Simulation summary

crystal & space group & case & functional & theoretical smallest direct gap [eV] & lab value \\
\hline
GaInSeTe & R3m, #160 & 2D sheet, 3 layers & PBEsol & 0.708 & - \\
GaS & R$\bar{3}$m, #166 & - & HSE06@PBE & 2.349 & GaS (3-layer polytype, R-3m): band gap = 2.55 eV (film, room-temperature photoluminescence) \\
NbTaNa$_{2}$O$_{6}$ & R$\bar{3}$, #148 & - & PBE & 2.352 & - \\
(100)-oriented Hf$_{2}$PbSrO$_{6}$ surface & I$\bar{4}$2m, #121 & 11.4 Å film & PBEsol & 2.960 & - \\